When Nb2CP (P63/mmc) is calculated with DFT (LDA), the average volume per atom is 13.1 A^3/atom. When pyrochlore Y2Ge2O7 (Fd-3m) is calculated with DFT (PBE), the average volume per atom is 11.4 A^3/atom. Experimentally, Y2Ge2O7 (P43212) has a volume of 13.01 Å³/atom (295 K, diffraction).